PBEsol predicts that monoclinic AlAsS$_2$ (P2/c, No. 13) (P = 1.5 GPa) has a volume of 19 Å³ per atom.

r2SCAN-L predicts that monoclinic Mn$_3$Fe$_2$IrSi$_6$ (C2/m, No. 12) has a volume of 11 Å³ per atom.

r2SCAN+D3(BJ) predicts that N (C2/m) (at 0.5 GPa) has a volume of 18 Å³ per atom.

r2SCAN gives tetragonal UCuAs$_2$ (P4/nmm, No. 129) (+1% (001) biaxial strain) a volume of 19 Å³ per atom.

SevenNet-l3i5 (machine-learned potential) predicts that Sc5OsPd4 (P4/mmm) has a volume of 18 Å³ per atom.

r2SCAN predicts that hexagonal Ni$_6$ZnIn (P$\bar{6}$m2, No. 187) (FM state) has a volume of 12 Å³ per atom.

Experiment gives C6H4S4 (P21/c) a volume of 13.85 Å³/atom (98 K, diffraction). HSE06+D3(BJ) gives α-tetrathiafulvalene (C$_6$H$_4$S$_4$) (P2$_1$/c, No. 14) a volume of 13 Å³ per atom.

BEEF-vdW predicts that SrScO3 (Pm-3m) has a volume of 14 Å³ per atom.

N12 predicts that monoclinic Pd$_6$CuAu (P2/m, No. 10) has a volume of 15 Å³ per atom.

PBEsol gives Rb2TlTb3S6 (C2/m) (at 1 GPa) a volume of 26 Å³ per atom.

optB86b-vdW predicts that tetragonal Ca$_2$Cu$_2$BiSb (P$\bar{4}$m2, No. 115) has a volume of 24 Å³ per atom.

r2SCAN gives monoclinic Hf$_3$Pd$_2$Ni$_2$P$_4$ (Pm, No. 6) a volume of 15 Å³ per atom.

PBEsol gives tetragonal ordered Sn$_{0.125}$Ge$_{0.875}$ (P$\bar{4}$m2, No. 115) a volume of 24 Å³ per atom.

In experiments on VS (P63/mmc) at ambient pressure, the volume is 14.21 Å³/atom (diffraction). PBEsol gives NiAs-type VS (P = 2.5 GPa) a volume of 13 Å³ per atom.

PBEsol gives orthorhombic MgY$_2$Ag (Amm2, No. 38) a volume of 25 Å³ per atom.

Measurements on GeBi2Te4 (R-3m) find a volume of 29.61 Å³/atom (diffraction). r2SCAN gives tetragonal GeBi$_2$Te$_4$ (I$\bar{4}$m2, No. 119) a volume of 34 Å³ per atom.

SevenNet-l3i5 (machine-learned potential) predicts that Zr6TiV3Ag2 (Cmmm) has a volume of 19 Å³ per atom.

Experimentally, FeN (F-43m) has a volume of 9.99 Å³/atom (diffraction). PBEsol predicts that zincblende FeN (F$\bar{4}$3m, No. 216) has a volume of 9 Å³ per atom.

r2SCAN+D3(BJ) predicts that cubic SeF$_6$ (Im$\bar{3}$m, No. 229) (P = 6 GPa) has a volume of 13 Å³ per atom.

PBEsol predicts that RuCo3CuAl3 (P4mm) has a volume of 12 Å³ per atom.

r2SCAN gives tetragonal Ta$_2$MnPd$_9$ (I4/mmm, No. 139) (-1.2% uniaxial strain parallel to [100]) (remark: not the ground state) a volume of 15 Å³ per atom.

PBEsol predicts that monoclinic Al$_2$Nb$_2$C$_3$ (C2/m, No. 12) has a volume of 12 Å³ per atom.

MACE-MPA-0 (machine-learned potential) predicts that AuSi2 (Pbca) has a volume of 18 Å³ per atom.

PBEsol predicts that tetragonal Mg$_2$HgS$_2$Te (I$\bar{4}$m2, No. 119) (remark: doubtful) has a volume of 27 Å³ per atom.

In the lab, C34H42N6NiS4 (P-1) at ambient pressure shows a volume of 10.96 Å³/atom (296 K, diffraction). LDA predicts that triclinic C$_{34}$H$_{42}$N$_6$NiS$_4$ (P$\bar{1}$, No. 2) (P = 0.5 GPa) (remark: doubtful: the cell isn't fully relaxed) has a volume of 9 Å³ per atom.

HSE06 gives trigonal RbNiO$_6$I (P312, No. 149) (P = 6 GPa) a volume of 14 Å³ per atom.

Experimentally, AgAl (R-3m) has a volume of 17.18 Å³/atom (diffraction). PBEsol predicts that orthorhombic AgAl (Cmcm, No. 63) has a volume of 17 Å³ per atom.

HSE06 predicts that rhombohedral CdPbO$_3$ (R$\bar{3}$, No. 148) has a volume of 14 Å³ per atom.

PBEsol predicts that tetragonal Y$_2$Mn$_3$NiSi$_4$ (P$\bar{4}$m2, No. 115) has a volume of 15 Å³ per atom.

PET-OMAD-S (machine-learned potential) predicts that Cs2TlScCl6 (P4/mmm) has a volume of 32 Å³ per atom.

Measurements on LaMnO3 (Pnma) find a volume of 12.24 Å³/atom (298 K, diffraction). PET-OMat-S (machine-learned potential) predicts that cubic perovskite LaMnO$_3$ has a volume of 12 Å³ per atom.

vdW-DF-C09 predicts that tetragonal YCo$_2$Si$_2$ (I4/mmm, No. 139) (P = 10 GPa) has a volume of 14 Å³ per atom.